Calculated properties

tetragonal ZnGa$_2$GeN$_4$ (I$\bar{4}$, No. 82) by r2SCAN meta-GGA -> cell volume per atom 11.3 Å³/atom
triclinic CsLiSnS$_3$ (P$\bar{1}$, No. 2) by r²SCAN+rVV10 -> area-averaged γ of the equilibrium crystal shape (ECS) 0.27 J/m², percentage of total facet area from the dominant form in the equilibrium morphology 17 %, flatness of the Wulff construction 1.5, equilibrium crystal shape (ECS) elongation 1.29, sphericity of the equilibrium crystal shape 0.88, formation energy at a particle size of 5 nm -1.011 eV atom⁻¹
tetragonal Zn$_4$Sb$_2$Te$_3$ (P$\bar{4}$m2, No. 115), hydrogen in an interstitial position by the study of a defect in HSE06 (with r²SCAN+rVV10's lattice and size correction) -> E$_C$ − E$_D$ (HSE06) 1.15 eV, acceptor transition level of the defect above the valence band maximum (HSE06) 0.39 eV, deepest defect level from the nearest band edge (HSE06) 0.39 eV, HSE06 defect formation energy of interstitial hydrogen in the +1 charge state (Fermi level at the VBM, H$_2$ gas reservoir) 1.29 eV
tetragonal Ba$_3$SnS$_5$ (I4/mcm, No. 140), (111) facet by r2SCAN meta-GGA -> surface energy γ 0.49 J/m²
tetragonal LiCoMnO$_4$ (P4$_1$22, No. 91) by r²SCANh (remark: the magnetic order is undecided) -> total magnetic moment per atom 0.43 μ_B/atom
hexagonal Sm$_2$BiSb (P$\bar{6}$m2, No. 187), spin-restricted by r2SCAN meta-GGA -> cell volume per atom 32.8 Å³/atom
trigonal Cu$_{19}$Sn$_{20}$I (P3m1, No. 156) by r²SCAN+rVV10 -> cell volume per atom 19.3 Å³/atom
triclinic SnIrI$_5$ (P$\bar{1}$, No. 2), spin-restricted by r2SCAN meta-GGA -> ΔE$_f$ -0.34 eV atom⁻¹
rhombohedral NaLaSe$_2$ (R$\bar{3}$m, No. 166), arsenic-on-selenium substitution by r²SCAN+rVV10, against HSE06's band edges -> ionization energy of the deepest defect level, measured from the nearer band edge 1.11 eV, donor level below the CBM 2.39 eV, E$_A$ − E$_V$ of the dopant 1.11 eV
rhombohedral Au$_{12}$As (R$\bar{3}$, No. 148) by r2SCAN meta-GGA -> mass density 17.63 g/cm3, signed distance to the hull of all other phases (positive above) 74 meV per atom, cohesive energy of the solid 3.31 eV atom⁻¹, D(E$_F$) 0.28 per eV per atom
SnGe9 (I-4) by HSE06 hybrid DFT -> calculated bandgap 0.62 eV; vs observed: Ge0.9Sn0.1 (alloy, Fd-3m): smallest direct gap = 0.53 eV (film, 59 nm, 82 K, photovoltage spectroscopy)
trigonal InAsO$_4$ (indium orthoarsenate) (P3$_1$21, No. 152) by HSE06 hybrid DFT -> ΔE$_f$ -1.40 eV atom⁻¹; vs observed: InAsO4 (phase not stated): formation enthalpy = -233.8 kcal/mol (298 K)